{"compound": "C12H10Cl2HgN2O4", "space_group": "P-1", "method": "PET-OMat-S+D3(BJ) (machine-learned potential)", "average volume per atom [A^3/atom]": 11.3, "experiment": "volume 11.63 Å³/atom (298 K, diffraction)"}
{"compound": "Hf5Sc2N3", "space_group": "R-3m", "method": "PET-MAD-S 1.6 (machine-learned potential)", "average volume per atom [A^3/atom]": 16.5}
{"compound": "orthorhombic Ga3AlAsBi3", "space_group": "Pmm2", "method": "HSE06", "average volume per atom [A^3/atom]": 29.5}
{"compound": "tetragonal CsNa2AgO2", "space_group": "I4/mmm", "method": "PBEsol", "average volume per atom [A^3/atom]": 18.8}
{"compound": "monoclinic VNi2Si", "space_group": "P21/m", "system": "at 10 GPa", "method": "PET-OMAD-S (machine-learned potential)", "average volume per atom [A^3/atom]": 10.9}
{"compound": "monoclinic RuCo2Ni", "space_group": "Cm", "system": "+4.5% biaxial strain in the (010) plane", "method": "PBEsol", "average volume per atom [A^3/atom]": 11.9}
{"compound": "Sr2Pt3LiSb4", "space_group": "P-4m2", "method": "PET-OMat-S (machine-learned potential)", "average volume per atom [A^3/atom]": 24.0}
{"compound": "rhombohedral Sc2AsTe", "space_group": "R-3m", "system": "+2% uniaxial strain along [11-20]", "method": "BEEF-vdW", "average volume per atom [A^3/atom]": 23.5}
{"compound": "rhombohedral Sr2TiBiSe6", "space_group": "R-3", "method": "MACE-MPA-0 (machine-learned potential)", "average volume per atom [A^3/atom]": 28.6}
{"compound": "hexagonal BaAg2Ge3", "space_group": "P6/mmm", "method": "r2SCAN", "average volume per atom [A^3/atom]": 22.3}
{"compound": "monoclinic TiCo2", "space_group": "C2/m", "method": "PET-OMat-S (machine-learned potential)", "average volume per atom [A^3/atom]": 12.0, "experiment": "TiCo2 (Fd-3m): volume 12.55 Å³/atom (diffraction)"}
{"compound": "hexagonal Mn2Co3Ge", "space_group": "P63/mmc", "method": "SevenNet-0 (machine-learned potential)", "average volume per atom [A^3/atom]": 12.6}
{"compound": "tetragonal ZnMn4Se2Te3", "space_group": "I-4m2", "method": "PBEsol", "average volume per atom [A^3/atom]": 27.3}
{"compound": "triclinic C5H9Br4Hg2NO2", "space_group": "P1", "method": "rVV10", "remark": "doubtful: the cell isn't fully relaxed", "average volume per atom [A^3/atom]": 14.6}
{"compound": "ThCr2Si2-type BaPd2As2", "space_group": "I4/mmm", "system": "at 4.5 GPa", "method": "LDA", "average volume per atom [A^3/atom]": 19.2}
{"compound": "orthorhombic carbon diselenide", "space_group": "Pbcn", "system": "at 3 GPa", "method": "rVV10", "average volume per atom [A^3/atom]": 23.5}
{"compound": "orthorhombic ZrSPo", "space_group": "Pnma", "method": "rVV10", "average volume per atom [A^3/atom]": 28.8}
{"compound": "V4MnMo3", "space_group": "P4/mmm", "system": "P4/mmm order with 50% unlike pairs", "method": "PET-OMat-S (machine-learned potential)", "average volume per atom [A^3/atom]": 13.9}
{"compound": "triclinic C20H10N4S2", "space_group": "P-1", "method": "PET-OMat-S+D3(BJ) (machine-learned potential)", "average volume per atom [A^3/atom]": 10.9}
{"compound": "tetragonal Fr2CuF5", "space_group": "P4/mmm", "method": "PBEsol", "remark": "doubtful", "average volume per atom [A^3/atom]": 21.8}
{"compound": "hexagonal BaCaNH", "space_group": "P63mc", "method": "r2SCAN", "average volume per atom [A^3/atom]": 19.3}
{"compound": "monoclinic In2B4PSb5", "space_group": "Cm", "method": "r2SCAN", "average volume per atom [A^3/atom]": 21.8}
{"compound": "hcp argon", "method": "r²SCAN+D4", "average volume per atom [A^3/atom]": 35.8}
{"compound": "tetragonal CoCuIn", "space_group": "I4mm", "system": "at 8 GPa", "method": "SevenNet-0 (machine-learned potential)", "average volume per atom [A^3/atom]": 13.6}
{"compound": "Pt3S3TeSe2", "space_group": "Cm", "system": "-0.8% biaxial strain in the (001) plane", "method": "PBEsol", "average volume per atom [A^3/atom]": 19.9}
{"compound": "hexagonal Hf3Sc3CoSb2", "space_group": "P-62m", "method": "rSCAN", "average volume per atom [A^3/atom]": 21.2}
{"compound": "tetragonal Y2Pd5Si2", "space_group": "P4/mmm", "method": "PBEsol", "average volume per atom [A^3/atom]": 16.7}
{"compound": "tetragonal VCu8", "space_group": "I4/mmm", "method": "PET-OMat-S (machine-learned potential)", "average volume per atom [A^3/atom]": 12.2}
{"compound": "1T-palladium diselenide", "method": "LDA", "average volume per atom [A^3/atom]": 18.7, "experiment": "PdSe2 (Pbca): volume 21.20 Å³/atom (diffraction)"}
{"compound": "cubic ZrAu7", "space_group": "Fm-3m", "method": "OFR2", "average volume per atom [A^3/atom]": 17.7}
{"compound": "stannite Cu2CdSiTe4", "space_group": "I-42m", "system": "-1.5% biaxial strain in the (100) plane", "method": "r2SCAN", "average volume per atom [A^3/atom]": 27.7}
{"compound": "cubic VPt7", "space_group": "Fm-3m", "system": "at 2 GPa", "method": "CHGNet 0.3.0 (machine-learned potential)", "average volume per atom [A^3/atom]": 15.2}